Q: What does PET-MAD-S 1.6 (machine-learned potential) give for SnPbGe$_2$Si$_2$ [P1, no. 1]?
A: The V/N is 26.3 Å³/atom.

Q: What does r2SCAN meta-GGA give for the Pd-Pt-Cu compound PdPtCu$_6$ [Fm-3m, no. 225]?
A: The enthalpy of formation is -0.14 eV atom⁻¹.

Task: estimate the GGA-PBE result for silver at the mercury position (site 1 of 2) in mercury indium telluride (Hg$_5$In$_2$Te$_8$) [I-4m2, no. 119] (1 in 10) (remark: doubtful: it includes the strain energy of another functional's geometry).
Answer: substitutional energy 0.96 eV

Task: estimate the rSCAN result for magnesium selenide (MgSe$_2$) [P6$_3$/mmc, no. 194].
Answer: density of electronic states g(E) within roughly 0.4 eV on either side of the Fermi level 0.112 states/eV per atom

Q: What does GGA-PBEsol give for vanadium at the titanium position in cubic SrTiO$_3$ [Pm-3m, no. 221] (25% V) (remark: doubtful: the moment doesn't fit the electron count, so bands are partly filled on this k-mesh)?
A: The total spin moment per cell is 0.868 μ_B and the maximum site-projected spin moment is 0.594 μ_B.

Task: estimate the GGA-PBEsol result for a (100)-oriented surface of chromium tantalum oxide (CrTaO$_4$) [Cmmm, no. 65] (9.7 Å film).
Answer: density of electronic states g(E) within roughly 0.2 eV on either side of the Fermi level 0.410 states/eV per atom, spin polarisation near the Fermi level 67.37 % and maximum site-projected spin moment 2.998 μ_B

Task: estimate the r2SCAN meta-GGA result for barium at the potassium position in double perovskite Cs$_2$KAgF$_6$ (1 in 4) (remark: doubtful: the average over energy may be far from the value at the Fermi level itself, and can even change the other way).
Answer: density of electronic states g(E) within roughly 0.4 eV on either side of the Fermi level 0.518 states/eV per atom

As measured, AgInO2 (R-3m) has an optical gap of 2.1 eV (from a Tauc plot, at an unstated temperature, by diffuse reflectance, on a powder).
Task: estimate the revPBE+D3(BJ) result for delafossite AgInO$_2$ [R-3m, no. 166].
Answer: calculated band gap E$_g$ 0.30 eV

Task: estimate the GGA-PBEsol result for a neutral nickel vacancy (site 1 of 2) in Nb-Ni compound NbNi$_3$ [Pmmn, no. 59] (32-atom cell).
Answer: average outward relaxation of the first-neighbor shell around the defect -0.019 angstrom and maximum host-atom displacement Δr$_{max}$ 0.068 angstrom

Q: What does PBE+D3(BJ) give for a neutral selenium-on-tantalum antisite defect in TaMoS$_2$Se$_2$ [P-6m2, no. 187] (24-atom cell) (remark: doubtful)?
A: The density of electronic states g(E) within roughly 0.4 eV on either side of the Fermi level is 0.233 states/eV per atom.

Q: What does GGA-PBE give for NaTl-type LiZn (111) [Fd-3m, no. 227] (3.6 Å film)?
A: The workfunction is 2.92 eV.

Task: estimate the r2SCAN meta-GGA result for yttrium nickel germanide (YNi$_2$Ge$_2$) [I4/mmm, no. 139].
Answer: V/N 15.9 Å³/atom

Q: What does DFT-LDA give for ordered Ga$_{0.5}$Al$_{0.5}$Sb$_{0.5}$As$_{0.5}$ [R3m, no. 160]?
A: The V/N is 25.1 Å³/atom.

Q: What does Stillinger-Weber (force field) give for Cd$_6$Se$_2$STe$_3$ [P31m, no. 157]?
A: The V/N is 30.2 Å³/atom.

Task: estimate the MEAM (force field) result for the (100) surface of MnFe6 [C2/m] (4.4 Å film).
Answer: surface energy σ 2.39 J/m²

Task: estimate the GGA-PBE result for CaGeSi [R3m, no. 160].
Answer: V/N 23.4 Å³/atom

Q: What does PET-OMat-S (machine-learned potential) give for ordered Al$_{0.25}$Ga$_{0.75}$Sb [P-43m, no. 215]?
A: The bulk modulus B is 47 GPa.

Q: What does PBE+D3(BJ) give for a sheet of titanium tin selenide (TiSnSe$_4$) [C2/m, no. 12] (2 layers)?
A: The energy of cleavage is 0.42 J/m².

Q: What does GGA-PBEsol give for a neutral Y vacancy in La4Y2O9 [P-1] (30-atom cell) (remark: doubtful)?
A: The total spin moment per cell is 2.999 μ_B and the maximum site-projected spin moment is 0.455 μ_B.

Q: What does LAK give for a sheet of lead bromide (PbBr$_2$) [Cmce, no. 64] (4 layers)?
A: The ionization energy is 7.25 eV.

Q: What does PET-MAD-S 1.6+D3(BJ) (machine-learned potential) give for a sheet of InGaSe2 [R3m] (1 layer)?
A: The enthalpy of formation is -0.59 eV atom⁻¹.

Task: estimate the r2SCAN meta-GGA result for the (110) surface of FeNiB [Fmmm] (3.6 Å film).
Answer: density of electronic states g(E) within roughly 0.2 eV on either side of the Fermi level 0.661 states/eV per atom, spin polarisation near the Fermi level -49.47 % and maximum site-projected spin moment 2.916 μ_B

Q: What does GGA-PBEsol give for ordered NiGe$_{0.5}$Si$_{0.5}$ (010) [Pmc2$_1$, no. 26] (17.0 Å film)?
A: The surface energy σ is 2.27 J/m².

Task: estimate the DFT-LDA result for yttrium platinum germanide (YPtGe) [F-43m, no. 216].
Answer: calculated band gap E$_g$ 0.00 eV

Q: What does r2SCAN meta-GGA give for Zr$_2$CS MAX phase (11-20) [P6$_3$/mmc, no. 194] (8.5 Å film)?
A: The density of electronic states g(E) within roughly 0.2 eV on either side of the Fermi level is 0.443 states/eV per atom.

Experimentally, TiO2 (phase not stated) has an ionisation energy of 7.3 eV.
Q: What does revPBE give for a (010)-oriented surface of titanium oxide (TiO$_2$) [Pnma, no. 62] (3.7 Å film)?
A: The ionization energy is 7.55 eV.

Q: What does GGA-PBE give for a (111) film of cobalt silicide (CoSi$_2$) (about 9 Å thick, with Cu for the outermost Si)?
A: The workfunction is 4.34 eV.

Task: estimate the GGA-PBE result for InGaAs2 [P3m1] (under -1.5% of biaxial strain in the (0001) plane).
Answer: unit-cell parameter a 4.147 angstrom and c 7.005 angstrom

Q: What does revPBE give for a sheet of CrWMo2As4I4?
A: The net spin moment is 0.06 Bohr magnetons per atom.

Task: estimate the PET-MAD-S 1.6 (machine-learned potential) result for ordered Si$_{3.5}$GeSn$_{1.5}$C [Cm, no. 8].
Answer: bulk modulus B 82 GPa

Q: What does GGA-PBE give for ordered In$_{0.8}$Al$_{0.2}$As (010) [Cm, no. 8] (6.5 Å film)?
A: The calculated band gap E$_g$ is 0.51 eV.

Q: What does GGA-PBEsol give for LuScSi$_2$O$_7$ [C2, no. 5]?
A: The hole effective mass (harmonic mean over directions) is 3.068 mₑ, the Hill-averaged shear modulus G$_H$ is 67.89 GPa, the polycrystalline Young's modulus (Hill) is 178.1 GPa, the highest zone-center phonon frequency of the computed cell is 1087 cm⁻¹, the formation energy referenced to the C2/m phases of Sc$_2$Si$_2$O$_7$ and Lu$_2$Si$_2$O$_7$ is 0.714 meV per atom and the Poisson's ratio (Hill) is 0.311.